Calculated properties

Rb2CoO3 in Cmcm was studied in r2SCAN+U, where its calculated direct gap Eg^dir equals 1.82 eV.

Within HSE06+D3, VBr₂ in P3̄m1, trigonal is found to have a highest magnetic moment on any atom of 2.55 μB, a saturation magnetization of 0.00 T and an energy gain of the FM state over the most stable alternative spin configuration of -31 meV per magnetic atom.

PbHfO₃ in Imma, orthorhombic was studied in PBE, where its volume equals 14 Å³ per atom. Measurements on PbHfO3 (Pbam) find a volume of 14.12 Å³/atom (diffraction).

Within r2SCAN, Pb₃Te₂Se in Imm2, orthorhombic is found to have a volume of 33 Å³ per atom.